Simulation summary

## HgCsSiTe3 [#12]
PBEsol results
volume per atom: 36.2 Å³/atom

## ZnBaAsP [#129]
r2SCAN+rVV10 results
volume per atom: 23.4 Å³/atom

## InNbO3 [R-3]
r2SCAN+rVV10 results
volume per atom: 16.8 Å³/atom

## AgAuBr2 [C2]
r²SCAN results
volume per atom: 29.2 Å³/atom

## Th2AuSb3 (thorium gold antimonide) [#115]
r²SCAN results
volume per atom: 28.5 Å³/atom

## Cs8Hf4AsF21 [C2/m]
r²SCAN results
volume per atom: 21.6 Å³/atom

## KTi2CO2 [P-3m1]
r²SCAN results
volume per atom: 11.5 Å³/atom

## CdGaCl5 (cadmium gallium chloride) [#82]
r2SCAN+rVV10 results
volume per atom: 24.5 Å³/atom

## Bi2MgTe4 (bismuth magnesium telluride) [#166]
optB86b-vdW results
volume per atom: 32.4 Å³/atom

## Ti-Cu-In compound Ti2Cu2In [#127]
r²SCAN results
volume per atom: 15.6 Å³/atom

## TlNbO3 (thallium niobium oxide) [#99]
r²SCAN results
volume per atom: 16.1 Å³/atom

## NiAs-type MnSe
r²SCAN results
volume per atom: 19.7 Å³/atom
measured: MnSe (P63mc): volume 24.70 Å³/atom (diffraction)

## Zr3Co2Pd [P4/mmm]
r²SCAN results
volume per atom: 17.2 Å³/atom

## Be5Sb2Br4 [#157]
r2SCAN+rVV10 results
volume per atom: 23.0 Å³/atom

## KLuS2 [R-3m]
r²SCAN results
volume per atom: 24.7 Å³/atom
measured: volume 24.61 Å³/atom (301 K, diffraction)

## CaSiH [Cmcm]
r²SCAN results
volume per atom: 16.8 Å³/atom

## Hg2BOF3 [#8]
r2SCAN+rVV10 results
volume per atom: 16.6 Å³/atom

## V2O5 (vanadium oxide) [#43]
r2SCAN+rVV10 results
volume per atom: 16.0 Å³/atom
measured: V2O5 (Pmmn): volume 12.65 Å³/atom (diffraction)

## Ti2NiH4 (titanium nickel hydride) [#139]
PBE results
volume per atom: 7.5 Å³/atom

## LiLaBiSb (lithium lanthanum bismuth antimonide) [#129]
r2SCAN+rVV10 results
volume per atom: 27.4 Å³/atom

## Li-Hg-Ga compound Li2HgGa [#216]
r²SCAN results
volume per atom: 16.3 Å³/atom

## Na7Pd3As (sodium palladium arsenide) [#160], without spin polarization
r²SCAN results
volume per atom: 27.3 Å³/atom

## Mg2BiI [P-3m1]
r2SCAN+rVV10 results
volume per atom: 30.8 Å³/atom

## CaSiS3 [#64]
r2SCAN+rVV10 results
volume per atom: 23.3 Å³/atom

## InZnPS [#113]
HSE06 results
volume per atom: 22.8 Å³/atom

## Ni2SnAs (nickel tin arsenide) [#187]
r²SCAN results
volume per atom: 15.5 Å³/atom

## GaCsOCl2 [#57]
r²SCAN results
volume per atom: 26.6 Å³/atom

## BiTeI [#166]
rev-vdW-DF2 results
volume per atom: 38.4 Å³/atom

## Y-Mo-Sn compound Y2Mo3Sn4 [#71]
PBEsol results
volume per atom: 22.0 Å³/atom

## tetragonal WSi2 [I4/mmm]
r2SCAN+rVV10 results
volume per atom: 13.3 Å³/atom
measured: volume 13.48 Å³/atom (diffraction)

## CaFeAgAs2 (calcium iron silver arsenide) [#14]
r²SCAN results
volume per atom: 21.1 Å³/atom

## V-Mo-Zn-Sn compound V4Mo2ZnSn [#47]
r²SCAN results
volume per atom: 15.0 Å³/atom